DFT results

formula  symmetry  system  theory  remark  volume [Å³ per atom]  lab value
Co4Ni3Ga  I4/mmm  -  DFT (PBEsol)  -  11  -
Zr6FeSb2  P-62m  -  DFT (PBEsol)  -  21  -
Ca$_{2}$Ni$_{3}$CuGaSi  P3m1  -  DFT (PBEsol)  -  17  -
C$_{6}$H$_{3}$F$_{3}$  C2/c  -  r²SCAN+D3(BJ)  -  11  volume 11.65 Å³/atom (233 K, diffraction)
Co$_{4}$P$_{6}$N$_{12}$O  I$\bar{4}$3m  -  BEEF-vdW  not the ground state  11  -
ZrGe$_{3}$  Cmcm  -  hybrid DFT (HSE06)  -  18  -
silicon diselenide  Ibam  -1.5% uniaxial strain along [100]  r²SCAN+D3(BJ)  doubtful: it relaxed to a cell whose proportions differ from the given one's by over 8%  28  unstrained SiSe2 (Ibam): volume 28.25 Å³/atom (diffraction)
CoNi$_{3}$GeSi$_{3}$  R3  +3% biaxial strain in the (0001) plane  DFT (r2SCAN)  -  12  -
IrSn$_{2}$  Fm$\bar{3}$m  -0.8% biaxial strain in the (001) plane  DFT (r2SCAN)  -  21  unstrained IrSn2 (Fm-3m): volume 21.22 Å³/atom (diffraction)
In$_{2}$Ga$_{3}$Al$_{3}$N$_{8}$  P3m1  -  PET-OMat-S (machine-learned potential)  -  12  -
Mg5Hg3  Cmmm  -  DFT (r2SCAN)  -  21  Mg5Hg3 (P63/mcm): volume 21.90 Å³/atom (diffraction)
TiCr$_{2}$S$_{6}$  C2/m  -1.5% uniaxial strain along [010]  rVV10  -  18  -
Mo$_{2}$SnSe$_{6}$  Cm  -  rev-vdW-DF2  -  22  -
ZrScZn$_{4}$  P6$_{3}$mc  -  DFT (r2SCAN)  -  16  -
ZrPtGe  Pnma  -  DFT (PBEsol)  -  17  volume 16.91 Å³/atom (295 K, diffraction)
Cs$_{2}$CrF$_{2}$I$_{4}$  I4/mmm  -  DFT (PBEsol)  -  37  -